Simulation summary

r²SCAN run on monoclinic Pb3 Se2 Te1(010) slab (C2/c), thickness t = 13.2 Å finished: IP = 4.9 eV
HSE run on KInTe2 (I4/mcm), (101) surface, 11.1 Å film finished: IP = 5.2 eV
r²SCAN run on B1 AlN(001) slab, thickness t = 6.1 Å finished: IP = 5.0 eV; vs measured: AlN (P63mc): ionisation energy = 9.5 eV (air-exposed epitaxial film, unchanged after sputter and anneal, synchrotron ARUPS)
r²SCAN run on NaO3Br (P213), (001) surface, 10.0 Å film finished: IP = 7.1 eV
PBE+D3(BJ) run on MgZnO2, (11-20) film, about 8 Å thick ({110} on the underlying cubic axes), with Sn for the outermost Zn finished: IP = 5.0 eV
LDA run on trigonal As1 In3 Sb2(11-20) slab (P3m1), thickness t = 6.8 Å finished: IP = 4.8 eV
GGA-PBE run on YAlN2 (P3m1), (11-20) surface, 6.9 Å film finished: IP = 3.9 eV
GGA-PBEsol run on rhombohedral Cd1 Hg1 S1 Se1(11-20) slab (R3m), thickness t = 4.2 Å finished: IP = 5.6 eV
GGA-PBEsol run on MgHgSeTe (R3m), (11-20) surface, 6.7 Å film finished: IP = 5.3 eV
PBE+D3(BJ) run on tetragonal Na1 P1 Zn1(100) slab (P4/nmm), thickness t = 10.0 Å finished: IP = 3.8 eV
GGA-PBE run on tetragonal O6 Sr2 Ti1 Zr1(100) slab (I4/m), thickness t = 11.4 Å finished: IP = 6.0 eV
PBE+D3(BJ)+SOC run on B3 MgSe(110) slab, thickness t = 12.6 Å finished: IP = 6.2 eV
GGA-PBE run on alpha-GeTe(11-20) slab (R3m), thickness t = 10.4 Å finished: IP = 4.6 eV
PBE+D3(BJ) run on TiAsCl (P3m1), sheet, 3 layers (remark: doubtful) finished: IP = 4.9 eV
revPBE+D3 run on rhombohedral Bi1 Sb1 Se1 Te2 (R3m), sheet, 1-layer (remark: doubtful) finished: IP = 5.3 eV
PBE+D3(BJ) run on trigonal As1 Ga2 P1(11-20) slab (P3m1), thickness t = 7.8 Å finished: IP = 5.4 eV
PBE+D3(BJ) run on Ga2SeS (Cm), sheet, 2 layers (remark: doubtful) finished: IP = 5.5 eV
LDA run on Te1 Zn1, (10-10) film, ≈11 Å thick, Te → Se substitution at the outermost Te sites finished: IP = 5.7 eV
HSE run on SnGeSb2Te5 (Cm), (010) surface, 6.1 Å film finished: IP = 4.6 eV
HSE06@PBE run on monoclinic Mo1 Se1 Te1 (Cm), sheet, 1-layer (remark: doubtful) finished: IP = 4.9 eV
GGA-PBEsol run on Os1 Se2, (001) film, ≈9 Å thick, Se → Te substitution at the outermost Se sites finished: IP = 4.6 eV
GGA-PBE run on diamond cubic Si (Fd-3m), (001) surface, 17.8 Å film, hydrogen-capped finished: IP = 4.9 eV
r2SCAN+rVV10 run on Al1 Ga2 In3 Se4 Te2, sheet (remark: doubtful) finished: IP = 5.5 eV
LDA run on tetragonal Cl2 Mg1 Na4 Te2(100) slab (I4/mmm), thickness t = 11.8 Å finished: IP = 4.5 eV
LDA run on CuPt-ordered GaAlAs2(11-20) slab (R3m), thickness t = 10.0 Å finished: IP = 5.3 eV
AM05 run on Li3LaCSe (P3m1), (11-20) surface, 10.1 Å film finished: IP = 2.6 eV
GGA-PBE run on 1T-SnSe2 (P-3m1), sheet, 4 monolayers finished: IP = 5.6 eV
PBE+D3 run on trigonal Ca1 F6 Sr2(11-20) slab (P-3m1), thickness t = 5.9 Å finished: IP = 5.8 eV
r2SCAN+D3(BJ) run on antimonselite (Sb2Se3), sheet, 2 monolayers finished: IP = 5.2 eV; vs measured: Sb2Se3 (orthorhombic, Pbnm setting, Pnma): ionisation energy = 5.13 eV ((100) face, XPS valence band edge and secondary electron cut-off)
GGA-PBE run on alpha-SnS(110) slab, thickness t = 5.7 Å finished: IP = 5.3 eV; vs measured: SnS (Pnma): ionisation energy = 4.71 eV (single crystal, 300 K, XPS)
r²SCAN run on TiS3, sheet finished: IP = 5.6 eV
LDA run on orthorhombic Ge1 O4 Si1(010) slab (Cmmm), thickness t = 12.4 Å finished: IP = 8.1 eV